rock-salt CsF [Fm-3m] was studied in vdW-DF-cx, where its calculated direct band gap equals 5.84 eV. alpha-Sr3(PO4)2 [R-3m] was studied in B3LYP, where its calculated direct band gap equals 7.77 eV. Within hybrid DFT (HSE06), wurtzite CdS [P63mc] (on the r2SCAN+rVV10 structure) is found to have a calculated direct band gap of 2.23 eV. When it is measured, the band gap is 2.58 eV (at 1.3 K). Within G0W0@r²SCAN, Ag2KSbS3 [P-1, triclinic] (at the r²SCAN equilibrium geometry) is found to have a calculated direct band gap of 2.86 eV.